DFT results

formula & space group & system & measured & functional & cell volume per atom [Å3/atom] \\
\hline
K5CuO2Se & P4/mmm & - & - & HSEsol & 26.4 \\
Mg2NiH4 & C2/c & - & Mg2NiH4 (C2/m): volume 9.81 Å³/atom (diffraction) & r2SCAN & 9.5 \\
ordered ZnTe$_{0.8}$S$_{0.2}$ & No. 44 & - & - & r2SCAN+rVV10 & 26.2 \\
IrO$_{2}$H & No. 166 & - & - & HSE06 & 9.3 \\
Sr3TeS2 & C2/m & - & - & r2SCAN+rVV10 & 30.3 \\
K6Mo2O9 & Fm-3m & - & - & r2SCANh & 20.4 \\
Ti$_{6}$Fe$_{5}$In$_{2}$ & No. 166 & - & - & r2SCAN & 15.3 \\
gallium orthoborate & No. 182 & - & GaBO3 (R-3c): volume 8.53 Å³/atom (100 K, diffraction) & HSE06 & 8.7 \\
BiRu$_{2}$O$_{6}$ & No. 162 & - & - & r2SCAN & 12.8 \\
Pt$_{6}$InGa$_{5}$ & No. 189 & - & - & r2SCAN & 17.4 \\
thoreaulite (SnTa$_{2}$O$_{6}$) & - & - & SnTa2O6 (Cc): volume 12.85 Å³/atom (diffraction) & r2SCAN+rVV10 & 12.8 \\
Na2Si2O5 & I-4 & - & Na2Si2O5 (P21/c): volume 13.64 Å³/atom (diffraction) & r2SCAN & 15.7 \\
Mg$_{2}$HfSn$_{3}$I$_{14}$ & No. 1 & - & - & HSE06 & 44.7 \\
sodium monophosphide & No. 19 & ISPIN = 1 & NaP (P212121): volume 21.60 Å³/atom (diffraction) & r2SCAN & 21.3 \\
Ni3Pt3GeSi2 & P-62m & - & - & r2SCAN & 12.9 \\
In$_{2}$Ga$_{13}$RhO$_{24}$ & No. 1 & - & - & r2SCANh & 10.7 \\
Ba$_{8}$Ti$_{3}$Ta$_{4}$O$_{24}$ & No. 164 & - & - & r2SCAN & 13.7 \\
magnesium monoxide & No. 225 & - & volume 9.34 Å³/atom (300 K, diffraction) & r2SCAN+rVV10 & 9.2 \\
Ni$_{2}$HfRe$_{3}$O$_{12}$ & No. 65 & - & - & r2SCAN & 11.0 \\
CsMgTeF & No. 111 & - & - & r2SCAN+rVV10 & 32.8 \\
W$_{3}$P & No. 129 & - & - & r2SCAN & 15.0 \\
Mg$_{2}$Sc$_{2}$Sn$_{2}$O$_{9}$ & No. 165 & - & - & HSE06 & 11.4 \\
NaCa$_{3}$GaAs$_{2}$Te$_{2}$ & No. 14 & - & - & r2SCAN+rVV10 & 27.0 \\
Cu3Ti4Te8 & P-3m1 & - & - & r2SCAN & 23.3 \\
PtCuBe$_{4}$ & No. 216 & - & - & MS2 & 9.3 \\
lithium bichromate & No. 15 & - & - & r2SCAN & 12.9 \\
Cs$_{5}$Sr$_{2}$Ta$_{2}$O$_{8}$F$_{3}$ & No. 166 & - & - & PBE0 & 25.4 \\
Li$_{12}$Ni$_{9}$Al$_{26}$Si & No. 164 & - & - & BEEF-vdW & 13.4 \\
Ti13Se8S18 & P-3m1 & - & - & r2SCAN+rVV10 & 20.1 \\
RaLa$_{24}$As$_{23}$ & No. 97 & - & - & r2SCAN & 27.1 \\
BaPd6O8 & Fm-3m & - & - & r2SCAN & 15.5 \\
GaO & R-3 & - & - & r2SCAN & 15.5 \\